## CaGe [Cmcm, #63], (001) in-plane biaxial strain of -3%
r²SCAN results
density of states within about 0.2 eV of the Fermi energy: 0.335 states/eV per atom
average electron speed at the Fermi level: 4.105 10⁵ m/s
energy difference ΔE with respect to the unstrained lattice: 16.90 meV/atom
mean in-plane stress σ_∥ (positive = tensile): -3.885 GPa

## Na2ZnO2 [I4/mmm]
r²SCAN results
remark: doubtful
directional harmonic mean hole mass ⟨1/m_h*⟩⁻¹: 1.977 mₑ

## ZrHfB₄ [Pmmm, #47]
SevenNet-l3i5 (machine-learned potential) results
average volume per atom: 10.2 A^3/atom

## SnRh₆Mo [P4/mmm, #123]
GGA-PBEsol results
min. optical phonon freq. at Γ (imag. as negative): 122.7 1/cm
300 K lattice-scattering resistivity in the basal plane: 14.89 μΩ·cm
phonon-limited resistivity along the c axis at room temperature: 18.19 μΩ·cm
dimensionless electron–phonon coupling λ_el-ph: 0.335
electron mean free path λ (300 K): 6.798 nm

## CuGePS [R3m], +3.38% shear strain between [1-100] and [11-20]
HSE results
remark: without LO-TO splitting
maximum zone-center phonon frequency (no LO-TO splitting): 426 1/cm

## Al₅GaAs₅Sb [P3m1, #156]
PET-OMat-S (machine-learned potential) results
C44: 33.41 GPa
polycrystalline Poisson's ratio ν (Hill average): 0.250
estimated Vickers hardness (empirical correlation): 5.604 GPa
longitudinal acoustic velocity (polycrystalline average): 5.316 km/s
transverse elastic wave velocity in the polycrystal: 3.070 km/s
Debye temperature from elastic wave velocities: 348.7 K

## Al₄P₂AsSb [R3m, #160]
DFT-LDA results
average volume per atom: 22.5 A^3/atom

## Mg2LuZn4 [I4/mmm]
GGA-PBEsol results
compression modulus: 67 GPa

## FePt2Sb [I4/mmm], on the lattice of FeRh2Sb
r²SCAN results
remark: without LO-TO splitting
maximum zone-center phonon frequency (no LO-TO splitting): 226 1/cm

## Mg₂Cd₂SSe₃ [P3m1, #156]
r²SCAN+D3(BJ) results
average volume per atom: 26.2 A^3/atom

## ScCuIn [P63/mmc]
GGA-PBEsol results
density of states within about 0.2 eV of the Fermi energy: 0.718 states/eV per atom
G_Hill: 44.62 GPa
isotropic Young's modulus in the Voigt–Reuss–Hill (VRH) scheme: 114.9 GPa
C11: 172.8 GPa
C12: 82.13 GPa
C13: 59.12 GPa

## AlIn₆P₄As₃ [R3m, #160]
HSE results
theoretical lowest direct band-gap energy E_dir: 1.113 eV
directional harmonic mean hole mass ⟨1/m_h*⟩⁻¹: 0.184 mₑ

## B₄PAsSb₂ [R3m, #160]
GGA-PBEsol results
C13: 40.99 GPa
C33: 303.7 GPa
C44: 94.83 GPa
polycrystalline Poisson's ratio ν (Hill average): 0.169
estimated Vickers hardness (empirical correlation): 15.84 GPa
longitudinal acoustic velocity (polycrystalline average): 6.997 km/s

## HgMgLi₂As₂ [P4̄m2, #115]
GGA-PBEsol results
G_Hill: 31.74 GPa
isotropic Young's modulus in the Voigt–Reuss–Hill (VRH) scheme: 78.70 GPa
C11: 96.92 GPa
C12: 25.26 GPa
C13: 30.66 GPa
C33: 87.01 GPa

## La5SbP4 [Immm]
OFR2 results
theoretical band gap: 0.00 eV

## Hf₃Se₄Te₂ [P3̄m1, #164]
r²SCAN+rVV10 results
theoretical band gap: 0.00 eV

## TiSc₄O₈ [C2/m, #12], (010) in-plane biaxial strain of +0.75%
r²SCAN results
theoretical band gap: 3.20 eV

## HfZr2TiO8 [Cmm2]
HSE results
theoretical band gap: 4.28 eV

## Ba4Pt [Pm-3m]
r²SCAN+D3(BJ)-ATM results
formation energy per atom: -0.40 eV per atom

## NiHfSi [I4/mmm, #139]
r²SCAN results
density of states within about 0.2 eV of the Fermi energy: 0.600 states/eV per atom
free-carrier plasma energy averaged over all directions: 4.257 eV
ω_p (basal plane): 3.408 eV
bare c-axis plasma frequency ω_p,c: 5.580 eV
direction-averaged ρλ: 11.00 10⁻¹⁶ Ω m²
resistivity–mean free path product in the basal plane: 14.25 10⁻¹⁶ Ω m²

## RbLiBr2 [Immm], at 4.5 GPa
GGA-PBEsol results
low-frequency dielectric constant: 5.5

## HgCdMg₂Te₄ [P3m1, #156], (0001) in-plane biaxial strain of -1%
HSE results
lattice strain perpendicular to the (0001) planes: 0.777 %

## I₈BrCl₃ [P1, #1], (100) in-plane biaxial strain of -1.5%
rVV10 results
remark: without LO-TO splitting
maximum zone-center phonon frequency (no LO-TO splitting): 287 1/cm

## BiCe₂O₂ [I4/mmm, #139]
r²SCAN results
average volume per atom: 21.3 A^3/atom
experimental value: volume = 22.35 Å³/atom (diffraction)